Compound, Space group, Case, Method, Formation energy from the elements [eV per atom], experiment
ScAlCO, #186, -, r²SCAN, -1.94, -
AgMgGaTe3, #20, -, r²SCAN, -0.57, -
thiospinel nickel cobalt sulfide, -, -, r2SCAN+rVV10, -0.56, -
Ba4Y2Cu7O15 (Y-247), #65, -, r²SCAN, -1.97, -
Bi2O2(SO4), #15, -, r2SCAN+rVV10, -1.55, -
FeCo4, I4/m, -, r²SCAN, 0.00, -
Th7Os3, #186, -, r²SCAN, -0.35, -
CaSb2Te4, R3m, -, r²SCAN, -0.51, -
HfZr27Ti26C54, #2, -, r²SCAN, -0.93, -
SrAs2S4, #1, -, r2SCAN+rVV10, -0.79, -
AgCO2N3, Pbcm, -, r²SCAN, 0.18, -
HfNb3C, #62, -, r²SCAN, -0.14, -
C4S6, #14, -, r2SCAN+rVV10, 0.32, -
CoSn2 (cobalt distannide), #140, -, PBEsol, -0.12, -
Mn7As10O18Cl8, #2, -, r2SCAN+U+rVV10, -1.53, -
Mg2Si, Fm-3m, -, HSE06, -0.19, formation enthalpy = -67 kJ/mol
MnGaAl2, #136, -, r²SCAN, -0.14, -
BaTi3Nb4O17, #63, -, r²SCAN, -3.12, -
V2O5, C2/m, -, r2SCAN+rVV10, -2.49, V2O5 (Pmmn): formation enthalpy = -1556 kJ/mol (298 K)
Ti5V, #38, -, r²SCAN, 0.04, -
MnCo5Ga2, #166, -, r²SCAN, -0.20, -
chalcopyrite copper gallium diselenide, #122, -, HSE06, -0.64, formation enthalpy = -0.8203 eV/atom
Ta3V6C6F, P-31m, no spin, r²SCAN, -0.66, -
CuSi2Sb3, Cc, -, r²SCAN, 0.13, -